Simulation summary

With EV93, we obtain for a (010) slab of Fe3Cr5 (Cmmm, no. 65) (9.9 Å film) (remark: doubtful) a magnetic moment of 1.0 μB/atom.

With DFT (r2SCAN), we obtain for ordered Ca3Sn0.75Si0.25O (P4/mmm, no. 123) a density of 3.492 g/cm³, a mean distance to the nearest neighbour of 2.592 Å, a lattice constant a of 6.784 Å, a lattice constant c of 9.600 Å, a mean distance from Si to its 12 nearest neighbours of 3.370 Å and a mean distance from Sn to its 12 nearest neighbours of 3.400 Å.

Calculations on Nb2PbLi5O8 (P2, no. 3) (close pair) with DFT (PBEsol) (remark: doubtful: a label or description may not fit the structure that was computed) yield an interaction energy of the pair (negative for attraction) of -2.333 eV.

With DFT (r2SCAN), we obtain for Au substituting for Ag (10-fold site) in Ag3Te2 (P2) (1 in 18) a density of states within about 0.4 eV of the Fermi level of 0.470 states/eV per atom.

Calculations on a (110) slab of Cu2PdTi2 (P4/nmm, no. 129) (9.0 Å film) with DFT (r2SCAN) yield a surface energy of 1.8 J/m2.

Calculations on a carbon-on-nitrogen substitution (site 4 of 4) in Ti2ZrN3 (P-3m1, no. 164) (1 in 24) with DFT (PBEsol) yield a substitution energy of 2.0 eV.

With rVV10, we obtain for Sn4TaS5Se5 (Cm, no. 8) a bulk modulus of 32 GPa.

Calculations on a (110) surface slab of InCuAuHf (about 9 Å thick) with hybrid DFT (HSE06) yield a work function of 4.6 eV.

With DFT (r2SCAN), we obtain for a (010) slab of Sn2CdPbTe4 (C2/m, no. 12) (11.1 Å film) a mean distance to the nearest neighbour of 2.932 Å, a distance between the film's outermost nuclei of 9.257 Å and a shortest distance between two atoms of 2.756 Å.

With hybrid DFT (HSE06), we obtain for a tellurium-on-sulfur substitution in Zn3Rb2S4 (Ibam, no. 72) (1 in 16) a calculated widest gap near the Fermi level of 3.524 eV and a calculated gap between filled and empty levels of 3.524 eV.

With DFT (r2SCAN), we obtain for a neutral tin vacancy in ordered Sn0.25Ge0.75 (Cmcm, no. 63) (32-atom cell, Ge-rich) a formation energy of 2.9 eV.

Calculations on a tellurium-on-magnesium substitution in bridgmanite (MgSiO3) (1 in 8) with MVS (remark: doubtful) yield a calculated widest gap near the Fermi level of 2.845 eV. Experiment gives undoped MgSiO3 (enstatite, Pbca) a band gap of 8.8 eV (300 K, normal-incidence specular reflectance).

Calculations on a (100) slab of Ag2MgGeS4 (I-4, no. 82) (5.6 Å film) with hybrid DFT (HSE06) yield a calculated band gap of 2.8 eV.

With PET-MAD-S 1.6 (machine-learned potential), we obtain for a silicon-on-gallium substitution in Al3GaIn2As6 (P1, no. 1) (1 in 4) a substitution energy of 0.8 eV.

With hybrid DFT (HSE06), we obtain for a (10-11) slab of Pt4Rh (R-3m, no. 166) (4.8 Å film) a calculated band gap of 0.0 eV.

Calculations on PdBaGe2 (R-3m, no. 166) with DFT (r2SCAN) yield a formation energy of -0.7 eV/atom.

Calculations on an aluminum-on-nickel substitution (next to 5 Ge, 3 Ni, 1 Pd and 1 Si) in ordered PdNiGe1.25Si0.75 (Pm, no. 6) (1 in 8) with DFT (r2SCAN) yield a lattice constant a of 8.169 Å, a lattice constant b of 3.532 Å, a lattice constant c of 8.136 Å, a mean distance from the doped site to its 10 nearest neighbours of 2.688 Å and a change in volume per atom of 2.198 %.

With HSE06+D3(BJ), we obtain for a freestanding sheet of HfSSe (C2/m, no. 12) (3 layers) an electron effective mass of 0.36 m_e.

With DFT (r2SCAN), we obtain for PtPdLu2Si2 (Pc, no. 7) a volume of 19 Å³/atom.

With OFR2, we obtain for a neutral tellurium vacancy (site 4 of 7) in Zn5Cd2Te7 (R3m, no. 160) (42-atom cell, from the pure elements) (remark: doubtful: it includes the strain energy of another functional's geometry) a formation energy of 2.5 eV.

With DFT (LDA), we obtain for a tantalum-on-molybdenum substitution in scheelite-type MoCaO4 (1 in 8) a net spin moment of the cell of 0.939 μB and a largest spin moment on one atom of 0.104 μB.

With SOGGA, we obtain for a freestanding sheet of Nb2FeS6 (C2/m, no. 12) (2 layers) a density of states within about 0.2 eV of the Fermi level of 0.373 states/eV per atom, a spin polarisation near the Fermi level of -56.18 % and a largest spin moment on one atom of 2.217 μB.

With rMS-RPBEl, we obtain for ZnCuAuRh (F-43m, no. 216) (remark: doubtful: it includes the strain energy of another functional's geometry) a formation energy of -0.2 eV/atom.

With DD-r²SCANH, we obtain for a rubidium-on-barium substitution (site 1 of 2) in WBa2O5 (Pnma, no. 62) (1 in 8) a calculated widest gap near the Fermi level of 3.539 eV, a calculated gap between filled and empty levels of 0.895 eV, a net spin moment of the cell of 1 μB and a largest spin moment on one atom of 0.345 μB. Experimentally, undoped WBa2O5 (Pnma) has a band gap of 3.9 eV (powder, UV-vis diffuse reflectance).